Calculated properties

2H-GaSb by PBE+D3 (remark: doubtful: the pseudopotential, basis or grid may have caused an error; without LO-TO splitting) -> maximum zone-center phonon frequency (no LO-TO splitting) 231 cm⁻¹; vs experiment: GaSb (zinc blende, F-43m): highest zone-centre phonon 225.6 cm⁻¹ (Raman scattering)